Calculations on chromous orthosilicate (space group Fddd, no. 70) with HSEsol yield a calculated band-gap energy of 3.86 eV.

Calculations on Ba2InSbSe5 (space group Cmc21) with PBE0 yield a calculated band-gap energy of 2.13 eV. Measurements on it find a band gap of 1.92 eV (powder).

Calculations on Cs2SnP2Se6 (space group P21/c) (on the r2SCAN+rVV10 structure) with DD-r2SCANH with r2SCAN's spin-orbit coupling yield a calculated band-gap energy of 3.27 eV. When it is measured, the band gap is 2.06 eV (monoclinic).

With HSE06, we obtain for K2Se6Sn2Zn (space group P4/ncc, no. 130) a calculated band-gap energy of 2.61 eV. As measured, K2Se6Sn2Zn (tetragonal) has a band gap of 1.71 eV.

Calculations on neodymium orthovanadate (space group I4_1/amd, no. 141) with HSE06 (remark: 4f levels left out) yield a calculated band-gap energy of 4.61 eV. When it is measured, the optical gap is 3.72 eV (at room temperature, by reflectance and optical absorption, on a single crystal).

With HISS, we obtain for barium manganese arsenide (space group I4/mmm, no. 139) (at the r²SCAN equilibrium geometry) a calculated band-gap energy of 1.26 eV. In the lab, it shows a band gap of 0.86 eV (single crystal, infrared transmission).

With B3LYP, we obtain for hetaerolite (zinc manganese oxide) a calculated band-gap energy of 3.36 eV. Experimentally, it has a band gap of 1.7 eV (spinel, p-type).

With QSGW, we obtain for hexagonal perovskite Ba5O15Ta4 (at the r²SCAN equilibrium geometry) a calculated band-gap energy of 6.13 eV. Experiment gives it a band gap of 4.5 eV (powder, diffuse reflectance).

Calculations on PbCu2O2 (space group C2/c) (on the r2SCAN structure) with PBE0 yield a calculated band-gap energy of 2.27 eV. In experiments on it, the band gap is 1.7 eV (powder, optical measurement).

With r2SCAN0, we obtain for CsO8Te3Y (space group R-3, no. 148) (at the r²SCAN equilibrium geometry) a calculated band-gap energy of 5.66 eV.

With HSEsol, we obtain for magnesium dibromide (space group P-3m1, no. 164) a calculated band-gap energy of 5.71 eV. When it is measured, the band gap is 8.2 eV.

With PBE, we obtain for yttrium chromate(V) (space group I4_1/amd, no. 141) a calculated band-gap energy of 0.00 eV.

Calculations on Dy4GaS9Sb (space group Aea2, no. 41) (at the r²SCAN equilibrium geometry) with DD-r2SCANH (remark: 4f levels left out) yield a calculated band-gap energy of 3.41 eV. Experiment gives Dy4GaS9Sb (Aea2) a band gap of 2.58 eV (orthorhombic).

Calculations on CuNb2Se12Tl3 (space group P2_1/c, no. 14) with B3LYP (remark: it relaxed far from the starting structure) yield a calculated band-gap energy of 2.27 eV.

With HSEsol, we obtain for Mo3O8Zn2 (space group P6_3mc, no. 186) a calculated band-gap energy of 2.98 eV. Experiment gives Mo3O8Zn2 (P63mc) a band gap of 1.9 eV.

With r2SCAN+rVV10, we obtain for BaLa2O5Zn (space group I4/mcm, no. 140) a calculated band-gap energy of 3.54 eV. When it is measured, the optical gap is 4.7 eV (roughly, from a Tauc plot for an indirect gap, at an unstated temperature, by diffuse reflectance, on a powder).